Formula  Space group  Case  Functional  Result  experimental value
tetragonal MoNb$_{8}$  I4/mmm, #139  -  r2SCAN  elastic stiffness c33 269.6 GPa; elastic stiffness c44 7.34 GPa; Poisson's ratio ν$_{H}$ in the Hill approximation 0.442  -
tetragonal GePtSn$_{2}$Sr  I4mm, #107  -  HSE06  elastic stiffness c33 125.0 GPa; elastic stiffness c44 35.99 GPa; Poisson's ratio ν$_{H}$ in the Hill approximation 0.294; longitudinal wave speed c$_{L}$ in a polycrystal 3.882 km s⁻¹; polycrystalline shear wave velocity 2.095 km s⁻¹; θ$_{D}$ from elastic constants 241.2 K  -
trigonal Ca$_{2}$Se$_{3}$Y  P$\bar{3}$m1, #164  -  PBEsol  elastic stiffness c33 100.6 GPa; elastic stiffness c44 52.89 GPa; Poisson's ratio ν$_{H}$ in the Hill approximation 0.236; longitudinal wave speed c$_{L}$ in a polycrystal 4.987 km s⁻¹; polycrystalline shear wave velocity 2.931 km s⁻¹; θ$_{D}$ from elastic constants 334.1 K  -
hexagonal CsS$_{2}$Yb  P6$_{3}$/mmc, #194  -  r2SCAN  elastic stiffness c33 97.37 GPa; elastic stiffness c44 25.99 GPa; Poisson's ratio ν$_{H}$ in the Hill approximation 0.247; longitudinal wave speed c$_{L}$ in a polycrystal 3.974 km s⁻¹; polycrystalline shear wave velocity 2.303 km s⁻¹; θ$_{D}$ from elastic constants 250.8 K  -
hexagonal Li$_{2}$NbSe$_{4}$V  P$\bar{6}$m2, #187  -  r2SCAN  elastic stiffness c33 114.5 GPa; elastic stiffness c44 43.39 GPa; Poisson's ratio ν$_{H}$ in the Hill approximation 0.215; longitudinal wave speed c$_{L}$ in a polycrystal 4.964 km s⁻¹; polycrystalline shear wave velocity 2.992 km s⁻¹; θ$_{D}$ from elastic constants 378.1 K  -
hexagonal PbTe  P6$_{3}$/mmc, #194  -  r2SCAN  elastic stiffness c33 76.07 GPa; elastic stiffness c44 35.58 GPa; Poisson's ratio ν$_{H}$ in the Hill approximation 0.278; longitudinal wave speed c$_{L}$ in a polycrystal 2.996 km s⁻¹; polycrystalline shear wave velocity 1.662 km s⁻¹; θ$_{D}$ from elastic constants 167.8 K  PbTe (Fm-3m): Poisson's ratio 0.256 (isotropic average of measured elastic constants), transverse speed of sound 1610 m/s (300 K, ultrasonic pulse-echo); PbTe (NaCl type, Fm-3m): longitudinal speed of sound 2900 m/s, or 2.9 km/s; PbTe (cubic, Fm-3m): Debye temperature 125 K (single crystal)
hexagonal BCaMg$_{2}$N$_{3}$  P6$_{3}$/mmc, #194  -  PBEsol  elastic stiffness c33 242.5 GPa; elastic stiffness c44 20.55 GPa; Poisson's ratio ν$_{H}$ in the Hill approximation 0.358; longitudinal wave speed c$_{L}$ in a polycrystal 7.182 km s⁻¹; polycrystalline shear wave velocity 3.376 km s⁻¹; θ$_{D}$ from elastic constants 467.2 K  -
hexagonal AuMgZr  P$\bar{6}$2m, #189  -  PBEsol  elastic stiffness c33 112.5 GPa; elastic stiffness c44 68.14 GPa; Poisson's ratio ν$_{H}$ in the Hill approximation 0.366; longitudinal wave speed c$_{L}$ in a polycrystal 4.174 km s⁻¹; polycrystalline shear wave velocity 1.917 km s⁻¹; θ$_{D}$ from elastic constants 239.1 K  -
rhombohedral Au$_{2}$PdSn$_{4}$  R$\bar{3}$m, #166  -  PBEsol  elastic stiffness c33 128.1 GPa; elastic stiffness c44 17.91 GPa; Poisson's ratio ν$_{H}$ in the Hill approximation 0.400; longitudinal wave speed c$_{L}$ in a polycrystal 3.340 km s⁻¹; polycrystalline shear wave velocity 1.363 km s⁻¹; θ$_{D}$ from elastic constants 162.5 K  -
tetragonal CsNbO$_{3}$  P4mm, #99  -  PBEsol  elastic stiffness c33 58.97 GPa; elastic stiffness c44 26.87 GPa; Poisson's ratio ν$_{H}$ in the Hill approximation 0.304; longitudinal wave speed c$_{L}$ in a polycrystal 4.633 km s⁻¹; polycrystalline shear wave velocity 2.457 km s⁻¹; θ$_{D}$ from elastic constants 314.0 K  -
hexagonal AgPbY  P6$_{3}$/mmc, #194  -  HSE06  elastic stiffness c33 85.29 GPa; elastic stiffness c44 37.93 GPa; Poisson's ratio ν$_{H}$ in the Hill approximation 0.260; longitudinal wave speed c$_{L}$ in a polycrystal 3.622 km s⁻¹; polycrystalline shear wave velocity 2.062 km s⁻¹; θ$_{D}$ from elastic constants 234.0 K  -
tetragonal CuNb$_{2}$Sb$_{3}$  P$\bar{4}$m2, #115  -  HSE06  elastic stiffness c33 253.5 GPa; elastic stiffness c44 89.24 GPa; Poisson's ratio ν$_{H}$ in the Hill approximation 0.244; longitudinal wave speed c$_{L}$ in a polycrystal 5.295 km s⁻¹; polycrystalline shear wave velocity 3.080 km s⁻¹; θ$_{D}$ from elastic constants 377.7 K  -
TaW3S7Te  P3m1  -  rVV10  elastic stiffness c33 58.64 GPa; elastic stiffness c44 11.41 GPa; Poisson's ratio ν$_{H}$ in the Hill approximation 0.254  -
tetragonal Al$_{4}$AuCuY$_{6}$  I4/mmm, #139  in the Sc$_{6}$CuAuAl$_{4}$ lattice  PBEsol  elastic stiffness c33 156.1 GPa; elastic stiffness c44 90.66 GPa; Poisson's ratio ν$_{H}$ in the Hill approximation 0.352; longitudinal wave speed c$_{L}$ in a polycrystal 5.474 km s⁻¹; polycrystalline shear wave velocity 2.617 km s⁻¹; θ$_{D}$ from elastic constants 331.2 K  -
trigonal C$_{3}$N$_{3}$Ta$_{4}$V$_{2}$  P3m1, #156  -  PBEsol  elastic stiffness c33 812.1 GPa; elastic stiffness c44 152.7 GPa; Poisson's ratio ν$_{H}$ in the Hill approximation 0.256; longitudinal wave speed c$_{L}$ in a polycrystal 6.882 km s⁻¹; polycrystalline shear wave velocity 3.941 km s⁻¹; θ$_{D}$ from elastic constants 600.1 K  -
tetragonal Bi$_{2}$NiRuZr$_{2}$  I$\bar{4}$2d, #122  -  HSE06  elastic stiffness c33 228.4 GPa; elastic stiffness c44 59.46 GPa; Poisson's ratio ν$_{H}$ in the Hill approximation 0.290; longitudinal wave speed c$_{L}$ in a polycrystal 4.636 km s⁻¹; polycrystalline shear wave velocity 2.522 km s⁻¹; θ$_{D}$ from elastic constants 304.5 K  -
tetragonal Ir$_{2}$NbTiY  I$\bar{4}$m2, #119  -  PBEsol  elastic stiffness c33 243.2 GPa; elastic stiffness c44 42.69 GPa; Poisson's ratio ν$_{H}$ in the Hill approximation 0.364; longitudinal wave speed c$_{L}$ in a polycrystal 4.750 km s⁻¹; polycrystalline shear wave velocity 2.193 km s⁻¹; θ$_{D}$ from elastic constants 273.7 K  -
Sr5Cu  P4/mmm  -  PBEsol  elastic stiffness c33 26.28 GPa; elastic stiffness c44 11.75 GPa; Poisson's ratio ν$_{H}$ in the Hill approximation 0.266; longitudinal wave speed c$_{L}$ in a polycrystal 2.922 km s⁻¹; polycrystalline shear wave velocity 1.651 km s⁻¹; θ$_{D}$ from elastic constants 157.4 K  -
MoTi4N5  I4/mmm  -  r2SCAN  elastic stiffness c33 634.6 GPa; elastic stiffness c44 116.7 GPa; Poisson's ratio ν$_{H}$ in the Hill approximation 0.271; longitudinal wave speed c$_{L}$ in a polycrystal 9.248 km s⁻¹; polycrystalline shear wave velocity 5.184 km s⁻¹; θ$_{D}$ from elastic constants 808.2 K  -
tetragonal CInSc$_{2}$Y  P4/mmm, #123  -  r2SCAN  elastic stiffness c33 214.6 GPa; elastic stiffness c44 72.09 GPa; Poisson's ratio ν$_{H}$ in the Hill approximation 0.173; longitudinal wave speed c$_{L}$ in a polycrystal 6.389 km s⁻¹; polycrystalline shear wave velocity 4.019 km s⁻¹; θ$_{D}$ from elastic constants 481.6 K  -
rhombohedral GeHfO$_{3}$  R3m, #160  -  HSE06  elastic stiffness c33 138.0 GPa; elastic stiffness c44 46.17 GPa; Poisson's ratio ν$_{H}$ in the Hill approximation 0.326; longitudinal wave speed c$_{L}$ in a polycrystal 5.341 km s⁻¹; polycrystalline shear wave velocity 2.712 km s⁻¹; θ$_{D}$ from elastic constants 376.1 K  -
tetragonal NNbTi  P4/nmm, #129  -  r2SCAN  elastic stiffness c33 261.4 GPa; elastic stiffness c44 53.90 GPa; Poisson's ratio ν$_{H}$ in the Hill approximation 0.320; longitudinal wave speed c$_{L}$ in a polycrystal 7.008 km s⁻¹; polycrystalline shear wave velocity 3.603 km s⁻¹; θ$_{D}$ from elastic constants 510.9 K  -
hexagonal LaPRh  P6$_{3}$/mmc, #194  -  r2SCAN  elastic stiffness c33 160.7 GPa; elastic stiffness c44 35.25 GPa; Poisson's ratio ν$_{H}$ in the Hill approximation 0.353; longitudinal wave speed c$_{L}$ in a polycrystal 4.894 km s⁻¹; polycrystalline shear wave velocity 2.329 km s⁻¹; θ$_{D}$ from elastic constants 284.4 K  -
rhombohedral Ag$_{2}$Cl$_{6}$GaNa  R3, #146  in the NaAg$_{2}$InCl$_{6}$ lattice  PBEsol  elastic stiffness c33 34.02 GPa; elastic stiffness c44 5.12 GPa; Poisson's ratio ν$_{H}$ in the Hill approximation 0.382; longitudinal wave speed c$_{L}$ in a polycrystal 3.069 km s⁻¹; polycrystalline shear wave velocity 1.340 km s⁻¹; θ$_{D}$ from elastic constants 157.1 K  -